Simulation summary

S in Pm-3m by r²SCAN → volume 16.9 Å³ per atom; vs experiment: S (Fddd): volume = 25.76 Å³/atom (298 K, diffraction)
Fe3Ni in Fm-3m, at 3 GPa by CHGNet 0.3.0 (machine-learned potential) → volume 11.3 Å³ per atom
Ge₂STe in Pm by MACE-MPA-0 (machine-learned potential) → volume 25.2 Å³ per atom
L10 CoPt in P4/mmm by PBE → volume 13.5 Å³ per atom; vs experiment: volume = 13.34 Å³/atom (diffraction)
TaVN₂ in P-6, uniaxial strain ε = -0.75% along [1-100] by SevenNet-0 (machine-learned potential) → volume 10.6 Å³ per atom
RuBC in P-6m2 by PET-OMat-S (machine-learned potential) (remark: not the ground state) → volume 8.9 Å³ per atom
rock-salt CsBr in Fm-3m by SevenNet-0+D3(BJ) (machine-learned potential) → volume 48.3 Å³ per atom
LaHgGa in P-6m2 by SevenNet-0 (machine-learned potential) → volume 25.6 Å³ per atom
Hf₃CoNiSi₃ in Amm2, +0.8% (001) biaxial strain by SevenNet-0 (machine-learned potential) → volume 15.3 Å³ per atom
ZrPtS4 in P2/c by PBE+D3(BJ) → volume 20.1 Å³ per atom
Sn in Pm-3m by WC → volume 28.5 Å³ per atom; vs experiment: Sn (I41/amd): volume = 27.05 Å³/atom (diffraction)
TaMnP in P4/nmm by PET-OMat-S (machine-learned potential) → volume 13.3 Å³ per atom